DFT results

Task: estimate the GGA-PBEsol result for Cs2LiScCl6 [R-3m, #166] (+3.6% biaxial strain in the (10-10) plane, other dimensions held).
Answer: calculated minimum direct energy gap 3.868 eV

Task: estimate the GGA-PBE result for ordered CdS0.8Se0.2 [Immm, #71].
Answer: atomic volume 21 Å3/atom

Task: estimate the SevenNet-0 (machine-learned potential) result for Ce2NbVO8 [I-4, #82].
Answer: atomic volume 13 Å3/atom

Q: What does GGA-PBE give for CuPt-ordered GaAs0.5Sb0.5?
A: The atomic volume is 27 Å3/atom.

Task: estimate the rev-vdW-DF2 result for h-boron nitride [P63/mmc, #194] (+0.5% biaxial strain in the (0001) plane).
Answer: atomic volume 9 Å3/atom
Measurements on unstrained BN (P63/mmc) find a volume of 9.04 Å³/atom (diffraction).

Task: estimate the optB86b-vdW result for ordered Ga2S1.5Se1.5 [P2/m, #10] (remark: doubtful).
Answer: electronic DOS in a window of about ±0.2 eV centered on the Fermi energy 0.142 states/eV per atom

Q: What does rVV10 give for WSnS3Te [P21/m, #11]?
A: The bulk elastic modulus is 33 GPa.

Q: What does GGA-PBE give for RuCo11 [Pmm2, #25] (-1% biaxial strain in the (001) plane)?
A: The longest Co bond length in the first coordination shell is 2.560 angstrom and the (001) out-of-plane strain is 0.791 %.

Q: What does GGA-PBEsol give for In4BrClI2 [Cm] (at 1.5 GPa)?
A: The frequency of the lowest Γ-point optical mode (negative values denote imaginary frequencies) is 25.35 cm-1.

Q: What does PBEsol+U give for cubic CaTiO3 [Pm-3m]?
A: The conduction-band effective mass is 0.59 m0.

Q: What does GGA-PBEsol give for a free-standing 2D crystal of WTe2 (tungsten ditelluride) (+3% biaxial strain in its plane)?
A: The strain energy is 20.62 meV atom⁻¹ and the avg. in-plane σ2D (tension > 0) is 2.994 N/m.

Task: estimate the r²SCAN result for LiPdCd2 [Fm-3m, #225] (at 5 GPa).
Answer: bulk elastic modulus 106 GPa